First-principles data

Task: estimate the r2SCAN result for La2Ir3Ge [R-3m].
Answer: enthalpy of formation -0.80 eV atom⁻¹

Q: What does r2SCAN give for orthorhombic CaIrZn4 [Pmma, orthorhombic]?
A: The enthalpy of formation is -0.29 eV atom⁻¹.

Q: What does r²SCAN+rVV10 give for triclinic C4S3Cl4 [P-1, triclinic]?
A: The enthalpy of formation is 0.04 eV atom⁻¹.

Q: What does r2SCAN give for tetragonal CeMgPa2O8 [I-4m2, tetragonal]?
A: The enthalpy of formation is -3.68 eV atom⁻¹.

Task: estimate the r2SCAN result for cubic PtBe5 [F-43m, cubic].
Answer: enthalpy of formation -0.48 eV atom⁻¹

Task: estimate the r2SCAN result for MoPt2-type VPt2.
Answer: enthalpy of formation -0.61 eV atom⁻¹
Measurements on it find a formation enthalpy of -111.6 kJ/mol, or -0.3856 eV/atom (direct synthesis calorimetry at 1473 K).

Q: What does r2SCAN give for Li2Lu3Ge3 [Cmcm]?
A: The enthalpy of formation is -0.71 eV atom⁻¹.

Q: What does r2SCAN give for orthorhombic HoWB4 [Pbam, orthorhombic]?
A: The enthalpy of formation is -0.66 eV atom⁻¹.